formula  symmetry  system  method  remark  result  observed
orthorhombic Hf3GeO8  Pmm2, No. 25  at 12 GPa  DFT (PBEsol)  -  length of lattice vector a 3.443 Å; cell parameter along the b axis 6.900 Å; c lattice constant 5.102 Å; theoretical density 10.09 g cm⁻³; nearest-neighbor distance averaged over all atoms 1.939 Å; shortest center-to-vertex distance in the Ge coordination polyhedron 1.835 Å  -
rhombohedral GeS  R3m, No. 160  -  PET-OMat-S (machine-learned potential)  -  average volume per atom 21.1 Å^3/atom  GeS (Pnma): volume 20.48 Å³/atom (diffraction)
hexagonal Ni2Ge  P63/mmc, No. 194  at 10 GPa  PET-OMAD-S (machine-learned potential)  -  average volume per atom 10.9 Å^3/atom  -
tetragonal MnO  I-4m2, No. 119  under biaxial strain of -1.5% in the (001) plane  DFT (LDA)  -  relative change in the (001) interplanar spacing 2.445 %  -
MgSb2O5  Cmcm  -  DFT (LDA)  -  calculated Eg 0.00 eV  -
ScAlO3  R3c  -  hybrid DFT (HSE06)  -  calculated Eg (direct) 6.749 eV  -
cubic Rb2TlBiCl6  Fm-3m, No. 225  -  PET-OMat-S (machine-learned potential)  -  average volume per atom 38.3 Å^3/atom  -
rhombohedral Y2ScGaN4  R-3m, No. 166  -  DFT (r2SCAN)  -  electron effective mass m* 0.35 m_e  -
tetragonal TlMnTaO4  P4322, No. 95  -  DFT (r2SCAN)  -  largest atomic spin magnetic moment 4.550 μB  -
tetragonal SrSnHf2O6  P4/mmm, No. 123  -  SevenNet-l3i5 (machine-learned potential)  -  lowest Γ-point phonon frequency excluding acoustic modes (imaginary reported as negative) -134.8 cm⁻¹  -
monoclinic Mn2Fe5NiB4  Pm, No. 6  -  PET-OMat-S (machine-learned potential)  -  average volume per atom 9.0 Å^3/atom  -
Cu3Au-type Ni3Pt  -  -  SCAN  -  average volume per atom 11.6 Å^3/atom  -
tetragonal BaSrHfTiO6  P4/nmm, No. 129  under biaxial strain of -1.5% in the (001) plane  DFT (PBE)  doubtful  hole eff. mass (directional harmonic avg.) 1.467 m_e  -
tetragonal YNbO4  P-4m2, No. 115  -  DFT (PBE)  -  average volume per atom 11.7 Å^3/atom  YNbO4 (C2/c): volume 12.22 Å³/atom (diffraction)
tetragonal SnSi2  I4/mmm, No. 139  -  DFT (LDA)  -  average volume per atom 18.8 Å^3/atom  -
monoclinic Ge2SSe  P21/m, No. 11  +3.6% equibiaxial strain in (001), other strain components zero  PW91  -  calculated Eg (direct) 1.151 eV  unstrained Ge2SSe (alloy, Pnma): smallest direct gap 1.38 eV (polarised absorption and photoreflectance)
BiSbTe3  -  sheet, -1.5% biaxial strain in its plane  PBE+D3(BJ)  -  valence band maximum below the vacuum level 4.95 eV  -
TiVMnCu  P4mm  -  PET-OMat-S (machine-learned potential)  -  elastic tensor component C44 44.02 GPa; ν_VRH 0.369; polycrystalline longitudinal elastic wave velocity vl 5.632 km s⁻¹; transverse elastic wave velocity in the polycrystal 2.564 km s⁻¹; Debye temperature from elastic wave velocities 364.9 K  -
trigonal Pb2CdI6  P3m1, No. 156  -  DFT (LDA)  -  electron effective mass m* 0.49 m_e  -
Pb8S7Se  P2/m  -0.75% biaxial strain in the (001) plane  LAK  -  calculated Eg 0.93 eV  -
tetragonal SrSnO2  P4mm, No. 99  -  optB88-vdW  -  average volume per atom 18.0 Å^3/atom  -
orthorhombic In3P2As  Imm2, No. 44  -  r2SCAN+D3(BJ)  -  hole eff. mass (directional harmonic avg.) 0.135 m_e  -
delafossite ScCuO2  R-3m  at 4.5 GPa  DFT (PBEsol)  doubtful  hole eff. mass (directional harmonic avg.) 0.854 m_e  -
WVS2Se2  P-6m2  -  r2SCAN+rVV10  -  magnetization M 0.15 μB/atom  -